DFT results

## rhombohedral Ag2 Cl3 (space group R-3c)
DFT-PBE results
ρ: 4.533 g/cm^3
mean NN distance: 2.654 Å
cell length a: 6.680 Å
cell length c: 18.32 Å
Cl-site bond length averaged over the 4 nearest neighbours: 2.685 Å

## BaK2S2 (space group P-3m1), +1% uniaxial strain along [11-20]
B3PW91 results
calculated bandgap energy: 4.2 eV

## Sn2Ge3Se3Te2 (space group R3m)
DFT-HSE06 results
remark: doubtful: the step to a band edge, which was taken from another method's bands, may not hold here
calculated min. direct gap: 0.310 eV

## tetragonal Co2 Fe3 Ni7 (space group P-4m2)
EAM (force field) results
cell volume per atom: 11 Å³/atom

## cubic Ba1 O3 Ti1 (space group Pm-3m), fixed SrTiO3 cell
DFT-PBEsol results
bulk modulus K: 240 GPa
experiment: unstrained Ba1 O3 Ti1 (cubic perovskite, Pm-3m): bulk modulus 200 GPa

## Mg3ZnSe4 (space group Cm)
DFT (LDA) results
effective mass of electrons: 0.15 m_e

## rhombohedral O3 Pb1 Ti1 (space group R32)
MACE-MPA-0 (machine-learned potential) results
cell volume per atom: 14 Å³/atom
experiment: O3 Pb1 Ti1 (P4mm): volume 12.66 Å³/atom (90 K, diffraction)

## cubic O3 Pb1 Ru1 (space group Pm-3m)
PW91 results
net magnetization: 0.2 Bohr magnetons per atom

## trigonal B1 Ga1 N1 P1 (space group P3m1), at 2 gigapascals
DFT (LDA) results
density of electronic states g(E) within roughly 0.2 eV on either side of the Fermi level: 0.164 states/eV per atom
⟨vF⟩: 11.75 10⁵ m/s

## willemite-II Si3N4, at 20 gigapascals
GFN1-xTB (tight binding) results
cell volume per atom: 10 Å³/atom
experiment: Si3N4 (P63/m) at ambient pressure: volume 10.40 Å³/atom (295 K, diffraction)

## tetragonal Fe1 Nb1 O6 Pb2 (space group P4/mmm), fixed Ba2FeNbO6 cell
DFT-r2SCAN results
density of electronic states g(E) within roughly 0.2 eV on either side of the Fermi level: 0.099 states/eV per atom
spin polarisation near the Fermi level: -57.68 %
maximum site-projected spin moment: 4.074 Bohr magnetons
experiment: unstrained PbFe0.5Nb0.5O3 (alloy, rhombohedral perovskite, R3): ordered moment 0.8 μB (polycrystal, for Fe, 77 K, neutron diffraction)

## zinc-blende AlP (space group F-43m), at 6 gigapascals
DFT-PBEsol results
remark: without LO-TO splitting
maximum zone-center phonon frequency (no LO-TO splitting): 468 cm⁻¹
experiment: AlP (F-43m) at ambient pressure: zone-centre TO phonon 54.6 meV (300 K)

## tetragonal Mn2Sb (space group P4/nmm), -1.6% (001) biaxial strain
DFT (LDA) results
density of electronic states g(E) within roughly 0.4 eV on either side of the Fermi level: 0.928 states/eV per atom
maximum site-projected spin moment: 2.937 Bohr magnetons
experiment: unstrained Mn2Sb (Cu2Sb type, P4/nmm): ordered moment 3.87 μB (for Mn, Mn II site)

## triclinic O12 Si3 Ti2 Zr1 (space group P1)
SevenNet-l3i5+D3(BJ) (machine-learned potential) results
cell volume per atom: 16 Å³/atom

## KBiTiO4 (space group P4/nmm)
MACE-MPA-0 (machine-learned potential) results
remark: without LO-TO splitting
maximum zone-center phonon frequency (no LO-TO splitting): 852 cm⁻¹

## Sr2TiPbO6 (space group Amm2)
DFT-PBE results
remark: doubtful
effective mass of electrons: 0.89 m_e

## Mg7Zr (space group Fm-3m)
WC results
remark: doubtful
density of electronic states g(E) within roughly 0.2 eV on either side of the Fermi level: 0.946 states/eV per atom

## rutile TiO2 (space group P42/mnm)
Buckingham (force field) results
ΔE relative to Pnma: -343.9 meV/atom

## tetragonal O6 Sr2 Ti1 Zr1 (space group P4/mmm)
DFT-PBEsol results
cell volume per atom: 13 Å³/atom

## hexagonal F5 P1 (space group P63/mmc)
DFT-r2SCAN results
effective mass of electrons: 0.68 m_e

## hexagonal Ru1 Si1 Zr1 (space group P-62m)
DFT-PBE results
density of electronic states g(E) within roughly 0.2 eV on either side of the Fermi level: 0.460 states/eV per atom

## tetragonal Cu2 S4 Sn1 Zn1 (space group I-42m), (100) biaxial strain, ε∥ = +2.4%, ε⊥ = 0
RPBE results
strain energy Es: 9.182 meV/atom
mean in-plane normal stress in the tension-positive convention: 2.671 GPa

## wurtzite ZnTe (space group P63mc)
Stillinger-Weber (force field) results
C44: 18.49 GPa

## orthorhombic C1 N4 Nb4 Ta1 (space group Amm2), at 4 gigapascals
DFT-r2SCAN results
cell volume per atom: 11 Å³/atom